hybrid DFT (HSE06) run on MgNb2O6 (space group Pbcn) finished: ΔH_f = -2.83 eV per atom [lab value: formation enthalpy -2576 kJ/mol (powder, DSC heat of reaction of MgO with Nb2O5)]